crystal; symmetry; system; experiment; theory; remark; result
Ca4PTe2Cl; I4/mmm; -; -; DFT-PBEsol; without LO-TO splitting; highest optical phonon frequency at Γ 297 1/cm
CuP2; P21/c; -; -; DFT-r2SCAN; -; average Cu-site bond length (5 nearest neighbors) 2.372 Å
NiAlP; F-43m; -; -; DFT-HSE06; without LO-TO splitting; highest optical phonon frequency at Γ 316 1/cm
Fe2Ni3Cu; P4/mmm; -; -; DFT-r2SCAN; without LO-TO splitting; highest optical phonon frequency at Γ 298 1/cm
hexagonal HfB2; -; -; -; WC; -; N(E) within ~0.2 eV of E_F 0.099 states/eV per atom
GeSiC; Imm2; uniaxial [100] strain of +1.5%; -; PET-OMAD-S (machine-learned potential); -; average volume per atom 14.2 Å³ per atom
Cd2TiSe2S2; Fmm2; -; -; DFT-PBEsol; -; average electron effective mass 0.60 m_e
HfSn3SSe7; P3m1; -1.2% biaxial strain in the (0001) plane; -; r2SCAN+D3(BJ); -; "unit-cell edge length a 3.740 Å; c 24.97 Å; calculated density 6.144 g cm⁻³; average nearest-neighbor distance ⟨d_NN⟩ 2.667 Å; minimum first-shell coordination distance d_min of Hf 2.665 Å; longest Hf–neighbour distance in the first coordination sphere 2.666 Å"
CoPt; Pmma; -; -; DFT-HSE06; not the ground state; "polycrystalline longitudinal sound velocity 4.103 km/s; polycrystalline transverse sound velocity 1.926 km/s; Debye temperature derived from elastic moduli 266.7 K"
Pt5GaP; P4/mmm; uniaxial [110] strain of -1.5%; -; rev-vdW-DF2; -; "N(E) within ~0.2 eV of E_F 0.187 states/eV per atom; total energy per atom referenced to zero strain 3.693 meV per atom; uniaxial stress (+ tensile, − compressive) -4.920 GPa"
MgHg6Te7; R3m; +1.6% axial strain along [0001] at fixed cross-section; -; HISS; -; "calculated direct band gap 0.435 eV; total energy per atom referenced to zero strain 2.012 meV per atom; uniaxial stress (+ tensile, − compressive) 1.163 GPa"
ZnMoN2; P63/mmc; +1.5% biaxial (10-10) strain at constant perpendicular cell length; -; PBEsol+DMFT; -; "maximum long-time d-shell magnetic moment in the paramagnetic phase 0.000 μB; max. instantaneous d moment 1.658 μB"
Ti3PtS4Se2Te2; P1; on the lattice of Sn3PtS4Se2Te2; -; rVV10; -; average nearest-neighbor distance ⟨d_NN⟩ 2.463 Å
SbNS2Cl6; Immm; at 1.5 GPa; -; rVV10; without LO-TO splitting; highest optical phonon frequency at Γ 1469 1/cm
Sn3SeTe2; Immm; on the lattice of Pb3SeTe2; -; DFT-HSE06; -; calculated E_g 0.25 eV
NbB; Pnma; -; NbB (Cmcm): volume = 11.39 Å³/atom (diffraction); DFT (LDA); -; average volume per atom 11.0 Å³ per atom
CsRbLiInH6; P3m1; -; -; DFT-HSE06; -; calculated direct band gap 2.710 eV
full-Heusler CrCo2Al; -; (001) biaxial strain, ε = +2%; unstrained CrCo2Al (Fm-3m): saturation moment per atom = 0.325 μB (low temperature compared to Tc, SQUID magnetometry); rSCAN; -; magnetic moment per atom 0.75 μB per atom
Mg2TaCu; I4/mmm; -; -; EAM (force field); -; lowest ω_opt(Γ) (< 0 if imaginary) 52.65 1/cm
SrCaHf2N4; P4mm; -; -; r2SCAN+D3(BJ)-ATM; -; calculated direct band gap 2.061 eV
cubic SrF2; Fm-3m; Pnma starting geometry; thermal conductivity = 0.1 W/(cm K); DFT-PBEsol; doubtful: a label or description may not fit the structure that was computed; "orientation-averaged phonon thermal conductivity at room temperature 8.072 W/m-K; average κ_L at room temperature (isotopically pure) 8.083 W/m-K"
HfZrS2Te2; P-3m1; -; -; LDA (VWN); -; N(E) within ~0.2 eV of E_F 0.330 states/eV per atom
ordered ZnSe0.125Te0.875; P3m1; -; -; DFT-r2SCAN; -; average volume per atom 27.9 Å³ per atom
AlGa3Se8; P1; -; -; HSE06+D3(BJ); -; bulk modulus 27 GPa